DFT results

[AM05] SbTe3 in R3m, No. 160: density of states N(E) averaged over approximately EF ± 0.2 eV = 0.639 states/eV per atom, mean Fermi velocity ⟨vF⟩ = 7.737 10⁵ m/s
[PBE] delafossite CuScO2 in R-3m: E_f = -2.49 eV/atom
[r2SCAN] Sn2HfGeN4 in Cm, No. 8: E_f = -0.47 eV/atom
[Tersoff (force field)] Ge7Si9 in Pm, +2.4% biaxial strain in the (010) plane: strain energy Es = 13.90 meV atom⁻¹, direction-averaged in-plane stress σip (positive for tension) = 4.222 GPa
[PET-OMat-S (machine-learned potential)] hexagonal BaVSe3 in P63/mmc, +1% biaxial strain in the (0001) plane: volume per atom = 26.0 Å³/atom [experiment: unstrained BaVSe3 (P63/mmc): volume = 24.87 Å³/atom (diffraction)]
[PBE] W2GeSiO8 in Imm2: volume per atom = 10.3 Å³/atom
[rVV10] VHfTaC3 in P-3m1, No. 164 (remark: doubtful: it includes the strain energy of another functional's geometry): E_f = -0.62 eV/atom
[PBEsol] Ga3AlB2N6 in Cm: volume per atom = 9.3 Å³/atom